At the r2SCAN level, Rh2SrB2N (I4/mmm, no. 139) (at 10 GPa) (remark: without LO-TO splitting) shows a highest zone-center phonon of 1238 cm-1.
According to PET-MAD-S 1.6 (machine-learned potential), niningerite (magnesium monosulfide) (remark: without LO-TO splitting) has a highest zone-center phonon of 240 cm-1. Experimentally, it has a highest zone-centre phonon of 240 cm⁻¹ (infrared spectroscopy).
At the r2SCAN level, B2Sc3N5 (R3m, no. 160) (remark: without LO-TO splitting) shows a highest zone-center phonon of 1148 cm-1.
According to HSE06, Cu2TaMg (Pmmm, no. 47) (remark: without LO-TO splitting) has a highest zone-center phonon of 254 cm-1.